Computed values

Crystal; Symmetry; Theory; Average volume per atom [A^3/atom]; expt.
TiAl₂O₅; C2/c; r2SCAN; 9.4; -
SrLi₂Ge; Pmmn; r2SCAN; 23.0; -
ZrMn₂O₆; Pbcn; r2SCAN; 9.8; -
TaMnCo2; Fm-3m; r2SCAN; 13.1; -
Cd₂SbBr₂; P2₁; r2SCAN; 32.2; -
Hf₃ZnC₂Bi; R3m; r2SCAN; 17.1; -
La₄Cu₂O₈SSe₂; Ccce; r2SCAN; 16.0; -
Ag₂CdO₄C; Pmma; r2SCAN+rVV10; 13.4; -
Zr₁₀Sc₂CaC₈O₈; R3̄m; r2SCAN; 14.2; -
CaNdAlTiO6; Pc; r2SCAN; 10.9; -
InMgSbTe; Pca2₁; r2SCAN+rVV10; 34.2; -
SnSi23; P3m1; r2SCAN; 20.7; -
Sc₂Pr₂SrO₇; Cmc2₁; r2SCAN+rVV10; 13.9; -
BiLa₄As₃; I4/mmm; r2SCAN+rVV10; 31.2; -
SnAl₃CdAs₅; P2₁; r2SCAN+rVV10; 24.6; -
ordered PbSn₀.₅Ge₀.₅Te₂; Pm; r2SCAN+rVV10; 31.9; -
VTiRhO₆; P2₁; r2SCAN; 10.5; -
hexagonal Pt₃U; -; PBEsol; 17.3; volume 17.62 Å³/atom (diffraction)
IrKTe₂; R3̄m; r2SCAN+rVV10; 27.6; -
TaCsO₃; Fd3̄m; r2SCAN+rVV10; 15.8; -
Y₂Ca₃Te₆; C2/m; r2SCAN+rVV10; 33.3; -
K2LaSb4O12Cl; R-3; r2SCAN+rVV10; 16.8; -
Cs₈Zn₈Mo₁₂O₄₉; P1; r2SCAN; 16.7; -
IrTi; Cmmm; r2SCAN; 14.8; IrTi (P4/mmm): volume 15.21 Å³/atom (diffraction)